DFT results

Within DFT-r2SCAN, YScIn$_2$N$_4$ (yttrium scandium indium nitride) in Cm is found to have an average volume per atom of 13 Å³ per atom.

Within Stillinger-Weber (force field), tiemannite (HgSe) is found to have an average volume per atom of 28 Å³ per atom. Experimentally, it has a volume of 28.07 Å³/atom (diffraction).

InFeNP in Pmm2 ((001) biaxial strain, ε = -3%) was studied in PET-OMAD-S (machine-learned potential), where its average volume per atom equals 15 Å³ per atom.

GeSi$_3$O$_8$ in P3 (-0.8% uniaxial deformation along [0001]) was studied in rigid-ion Morse (force field), where its average volume per atom equals 18 Å³ per atom.

Within DFT-PBEsol, ZrNb$_2$CN$_2$ in P3m1 is found to have an average volume per atom of 11 Å³ per atom.

Within PET-OMAD-S (machine-learned potential), SrPbTi$_2$O$_6$ (strontium lead titanium oxide) in I$\bar{4}$2m is found to have an average volume per atom of 12 Å³ per atom.

α-CuInSe$_2$ ((001) biaxial strain, ε = -0.75%) was studied in DFT-PBEsol, where its average volume per atom equals 24 Å³ per atom. Measurements on unstrained CuInSe2 (I-42d) find a volume of 24.24 Å³/atom (diffraction).

ordered In0.5Ga0.5AlO3 in R3 was studied in MACE-MPA-0 (machine-learned potential), where its average volume per atom equals 10 Å³ per atom.